Compound & Symmetry & System & Method & Mean atomic volume [Å3/atom] & measured \\
\hline
Fe$_{3}$Co$_{6}$InAl$_{2}$ & Immm, #71 & -2.4% (001) biaxial strain & MACE-MPA-0 (machine-learned potential) & 12 & - \\
silver & - & - & PBE+D3 & 17 & volume 16.87 Å³/atom (diffraction) \\
K4SbTaO6 & P3 & - & r2SCAN meta-GGA & 17 & - \\
LiY3Pd2Cd2 & R-3m & - & DFT (PBE) & 24 & - \\